First-principles data

| formula | symmetry | system | theory | remark | result | lab value |
|---|---|---|---|---|---|---|
| scheelite-type yttrium orthovanadate | No. 88 | - | WC | - | computed direct band gap 2.869 eV | YVO4 (zircon, I41/amd): band gap = 3.8 eV (single crystal, optical absorption and reflectance) |
| tetragonal Y$_2$BiS$_2$ | No. 139 | - | revTPSS | doubtful: it includes the strain energy of another functional's geometry | heat of formation -1.4 eV atom⁻¹ | - |
| trigonal MoReS$_3$Se | No. 156 | at 4 GPa | rev-vdW-DF2 | - | total magnetic moment per atom 0.0 μB per atom | - |
| orthorhombic Ca$_2$SiSe$_4$ | No. 65 | - | HSEsol | - | strong-absorption edge at α = 10 × 10⁴ cm⁻¹ 2.966 eV; optical reflectance for 589 nm light 20.05 %; RI at 589 nm 2.609; extinction coefficient κ (λ = 589 nm) 0.167; RI at 193 nm 2.256; extinction coefficient κ (λ = 193 nm) 2.118 | - |
| trigonal TaSn$_3$S$_5$Te$_3$ | No. 156 | - | HSE06+D3(BJ) | - | N(E) within ~0.4 eV of E$_F$ 0.461 states/eV per atom | - |
| tetragonal SnGe$_2$SiTe$_8$ | No. 81 | - | DFT (r2SCAN) | doubtful: it relaxed to a cell whose proportions differ from the given one's by over 8% | strong-absorption edge at α = 10 × 10⁴ cm⁻¹ 1.696 eV; optical reflectance for 589 nm light 34.38 %; RI at 589 nm 3.438; extinction coefficient κ (λ = 589 nm) 1.123; RI at 193 nm 1.427; extinction coefficient κ (λ = 193 nm) 1.847 | - |
| trigonal Mg$_2$Al$_2$Se$_5$ | No. 164 | +4.5% shear strain between [1-100] and [0001] | rev-vdW-DF2 | - | electron band mass 0.17 mₑ | - |
| triclinic Na$_2$Ba$_2$UO$_2$S$_4$ | No. 2 | +3% biaxial strain in the (001) plane | DFT (PBEsol) | - | lowest zone-center optical phonon frequency (negative if imaginary) 76.60 cm^-1; relative permittivity ε$_r$ (electronic contribution, averaged over directions) 5.127; mean long-wavelength refractive index 2.264 | - |
| tetragonal PtCdIn | No. 129 | - | DFT (PBEsol) | - | V/N 21 Å3/atom | - |
| trigonal PbHgS$_2$ | No. 156 | at 2 GPa | SCAN | - | V/N 29 Å3/atom | - |
| FeSi | Pm-3m | -1.5% uniaxial strain along [001] | DFT (r2SCAN) | - | D$_{calc}$ 6.934 g cm⁻³; mean nearest-neighbour distance 2.355 Å; minimum first-shell coordination distance d$_{min}$ of Si 2.355 Å; distance from Si to its farthest first-shell neighbor 2.355 Å; mean transverse strain ε$_{trans}$ 0.339 % | unstrained FeSi (cubic, P213): density = 6.1 g/cm³ (298 K) |
| orthorhombic CdHgZn$_2$Te$_4$ | No. 38 | Cm order with 46% unlike pairs | Stillinger-Weber (force field) | - | polycrystalline transverse sound velocity 1.730 km/s; Θ$_D$ (elastic) 183.9 K | - |
| tetragonal Fe$_3$Al$_5$ | No. 123 | - | r2SCAN+SOC | doubtful: the average over energy may be far from the value at the Fermi level itself, and can even change the other way | N(E) within ~0.2 eV of E$_F$ 0.551 states/eV per atom | - |
| orthorhombic BiInSb$_2$Te$_6$ | No. 44 | - | DFT (PBEsol) | - | computed band gap 0.0 eV | - |
| MgHg3Se4 | Pc | +2% uniaxial strain along [001] | hybrid DFT (HSE06) | - | computed direct band gap 0.559 eV | - |
| orthorhombic Fr₈HfZrTe₈ | Amm2, #38 | - | hybrid DFT (HSE06) | - | unit-cell edge length a 11.16 Å; unit cell dimension b 11.21 Å; unit-cell edge length c 15.61 Å; D$_{calc}$ 5.229 g cm⁻³; mean nearest-neighbour distance 3.287 Å | - |
| C40 tantalum digermanide | - | - | hybrid DFT (HSE06) | - | computed band gap 0.0 eV | band gap = 0 eV (C40, a metal, no gap) |
| monoclinic La$_4$Bi$_3$Te | No. 13 | - | DFT (r2SCAN) | - | heat of formation -1.5 eV atom⁻¹ | - |
| tetragonal WAu$_7$ | No. 139 | - | DFT (r2SCAN) | - | N(E) within ~0.2 eV of E$_F$ 0.541 states/eV per atom | - |
| cubic ScLi$_4$Sn | No. 216 | - | DFT (PBEsol) | - | N(E) within ~0.2 eV of E$_F$ 0.842 states/eV per atom | - |
| TaIn2 | P6222 | - | DFT (PBEsol) | - | N(E) within ~0.2 eV of E$_F$ 0.730 states/eV per atom | - |
| keatite (silicon dioxide) | No. 96 | -1.5% uniaxial strain along [001] | DFT (r2SCAN) | - | electron band mass 0.53 mₑ | SiO2 (amorphous): electron mass = 0.5 m_e (film, tunnelling effective mass, thermally grown thin oxide, Fowler-Nordheim tunnelling) |
| tetragonal PbHg$_2$ZnTe$_4$ | No. 82 | - | sX-LDA | - | computed direct band gap 1.468 eV | - |
| tetragonal Cu$_4$Zn$_5$ | No. 139 | +1% biaxial strain in the (001) plane | SOGGA | - | N(E) within ~0.2 eV of E$_F$ 0.224 states/eV per atom | - |
| orthorhombic AgIn$_3$ | No. 59 | - | DFT (PBEsol) | - | heat of formation 0.0 eV atom⁻¹ | - |
| paramelaconite (Cu$_4$O$_3$) | - | -0.8% biaxial strain in the (110) plane | CHGNet 0.3.0 (machine-learned potential) | - | V/N 12 Å3/atom | unstrained Cu4O3 (I41/amd): volume = 12.09 Å³/atom (diffraction) |
| orthorhombic SrIrPd | No. 74 | - | SevenNet-0 (machine-learned potential) | without LO-TO splitting | ω$_{max}$(Γ) 175 cm^-1 | - |
| trigonal Nb$_2$W$_4$Mo$_3$ | No. 164 | - | DFT (PBEsol) | - | N(E) within ~0.2 eV of E$_F$ 0.498 states/eV per atom | - |
| B2 cobalt monosilicide | - | -1.6% uniaxial strain along [001] | SevenNet-l3i5 (machine-learned potential) | - | strain energy -0.462 meV/atom; uniaxial tensile stress (negative in compression) 0.738 GPa | - |
| Ag8Ni | I4/mmm | - | HSE12 | - | N(E) within ~0.2 eV of E$_F$ 0.231 states/eV per atom | - |
| tetragonal FeRhCu | No. 129 | - | DFT (LDA) | doubtful: it includes the strain energy of another functional's geometry | heat of formation 0.1 eV atom⁻¹ | - |
| trigonal LiLaPt$_2$Al$_2$ | No. 164 | - | DFT (r2SCAN) | - | V/N 19 Å3/atom | - |